DFT results

| Crystal | Space group | Case | experiment | Functional | Result |
|---|---|---|---|---|---|
| ordered GaAs₀.₇₅P₀.₂₅ | P-43m, cubic | - | GaAs0.75P0.25 (alloy, F-43m): band gap 1.72 eV (film, photoluminescence) | GGA-PBEsol | computed band-gap energy 0.74 eV |
| CrCo₃O₈ | R-3m, rhombohedral | two-dimensional (2D) nanosheet, 1 layer | - | PBE+D3(BJ) | near-Fermi-level density of states (DOS, window half-width ≈ 0.2 eV) 0.753 states/eV per atom; highest spin moment of any atom 1.348 μB |